Calculated properties

HSE06 hybrid DFT run on LiCu2SbS4 in I-42m finished: calculated VBM–CBM gap = 1.5 eV
r2SCAN meta-GGA run on o-phosphorus(V) oxide finished: volume = 13 Å³ per atom; vs experiment: volume = 12.45 Å³/atom (diffraction)
r2SCAN meta-GGA run on MnHfN2 in P3m1 finished: magnetic moment per atom = 0.0 μ_B/atom
r2SCAN+U run on AlMoO(PO4)2 in I4cm finished: E_form = -2.6 eV per atom
r2SCAN+rVV10 run on calcium hydride in Fm-3m finished: magnetic moment per atom = 0.0 μ_B/atom
r2SCAN+rVV10 run on SnBiAsTe in R3m finished: mass per unit volume = 7.49 g/cm^3, E_coh = 3.04 eV per atom, density of states at the Fermi level = 0.02 per eV per atom
DFT (PBEsol) run on MgTa2Ni9 in P-3m1 finished: mass per unit volume = 10.76 g/cm^3, density of states at the Fermi level = 0.14 per eV per atom
r2SCAN+U run on vanadium(III) bromide in R-3c finished: mass per unit volume = 4.65 g/cm^3; vs experiment: VBr3 (R-3): density = 4.41 g/cm³ (X-ray density)